Benchmark for LiMnVO4 (Cmcm)

### Volume
| source | value | notes |
|---|---|---|
| measured | 11.45 Å³/atom | 297 K, diffraction |
| HSE06 | 11.32 Å³/atom | calculated |
| r²SCAN+U | 11.3 Å³/atom | calculated |
| r²SCAN+rVV10 | 11 Å³/atom | calculated |
| PBE+U | 11.83 Å³/atom | calculated |
| r2SCAN | 11.13 Å³/atom | calculated |
| PBE | 11.38 Å³/atom | calculated |